How well do first-principles methods describe Ni3Sn2S2 (R-3m)?

Volume. In the lab it is 16.19 Å³/atom (diffraction) and 16.25 Å³/atom (diffraction). Calculations give 16.85 Å³/atom with GGA-PBE, 17.58 Å³/atom with RPBE, 15.75 Å³/atom with AM05 and 16.68 Å³/atom with SevenNet-0 (machine-learned potential).

Lattice constant a. Experiment gives 5.468 Å (shandite, rhombohedral, 293 K, hexagonal setting, powder XRD) and 5.459 Å (diffraction). Calculations give 5.562 Å with GGA-PBE.